GFN1-xTB (tight binding) gives α-Si3N4 (P31c, no. 159) (biaxial ε_∥ = +1%, (0001) plane) a volume of 11.6 Å³/atom. As measured, unstrained Si3N4 (P31c) has a volume of 10.49 Å³/atom (diffraction).
r²SCAN gives orthorhombic Pb3Ge5 (C222, no. 21) a volume of 24.0 Å³/atom.
LDA predicts that NbTi3O8 (C222) has a magnetic moment of 0.00 μB/atom.
PET-OMat-S (machine-learned potential) predicts that hexagonal CdCaGeSe3 (P-6, no. 174) (remark: without LO-TO splitting) has a highest zone-center phonon of 169 cm-1.
GGA-PBEsol predicts that tetragonal Ti2CaPbO6 (I-42m, no. 121) has a calculated band gap of 1.86 eV.
GGA-PBE predicts that hexagonal Ti2PBr (P-6m2, no. 187) has a lattice constant a of 3.348 Å, a lattice constant c of 7.046 Å, a density of 5.016 g/cm³, a mean distance to the nearest neighbour of 2.543 Å, a shortest distance from P to its first shell of neighbours of 2.466 Å and a longest distance from P to its first shell of neighbours of 2.466 Å.
GGA-PBE predicts that monoclinic ZrNb2N3 (P2/m, no. 10) (remark: doubtful: it includes the strain energy of another functional's geometry) has a formation energy of -1.25 eV/atom.
r²SCAN gives MgS (P63mc) (+2% biaxial strain in the (0001) plane) (remark: without LO-TO splitting) a highest zone-center phonon of 415 cm-1. Measurements on unstrained MgS (Fm-3m) find a highest zone-centre phonon of 240 cm⁻¹ (infrared spectroscopy).
r²SCAN gives monoclinic MgGeO3 (Cm, no. 8) (under uniaxial strain of +1% in the [100] direction, other dimensions fixed) (remark: doubtful: the result may have an error that comes from the set-up or the analysis) a longest distance from O to its first shell of neighbours of 2.168 Å.
LDA predicts that rhombohedral In2NP (R3m, no. 160) has a density of states within about 0.2 eV of the Fermi level of 0.128 states/eV per atom.
LDA predicts that ZnMnS2 (R3m) (on the lattice of CdMnS2) has a hole mass (harmonic mean over directions) of 0.305 m_e and a largest spin moment on one atom of 4.745 μB.
GGA-PBE predicts that InGa2AlO6 (R3) (remark: without LO-TO splitting) has a highest zone-center phonon of 645 cm-1.